## HfTi3O8 [Immm], +2.25% biaxial strain in the (001) plane, other dimensions held
GFN1-xTB (tight binding) results
hole mass (harmonic mean over directions): 0.821 m_e
energy relative to the unstrained cell: 11.14 meV/atom
mean in-plane stress, positive in tension: 7.670 GPa

## Al3IrMn3Sn [P-6m2], -2.4% biaxial strain parallel to (0001), zero out-of-plane strain
DFT (LDA) results
remark: doubtful
density of states within about 0.2 eV of the Fermi level: 0.759 states/eV per atom
spin polarisation near the Fermi level: 38.16 %

## In [P6/mmm]
PET-MAD-S 1.6 (machine-learned potential) results
volume: 26.3 Å³/atom
measured: In (I4/mmm): volume = 26.14 Å³/atom (diffraction)

## BrCdCsI2 [Pmmm]
DFT-PBEsol results
volume: 37.7 Å³/atom

## Br6KRbSe [P4/nmm]
MACE-MPA-0 (machine-learned potential) results
formation energy: -1.08 eV/atom

## tetragonal rutile O2Sn
PBE0@PBE results
calculated smallest direct gap: 3.435 eV
measured: band gap = 3.6 eV (bulk)

## Au3PdSn4 [P2/m], +1% uniaxial strain along [100]
DFT-PBE results
density of states within about 0.2 eV of the Fermi level: 0.339 states/eV per atom
energy relative to the unstrained cell: 0.634 meV/atom
uniaxial stress, positive in tension: 0.927 GPa

## AlIn2N4Sc [Cm]
DFT-PBE results
hole mass (harmonic mean over directions): 1.395 m_e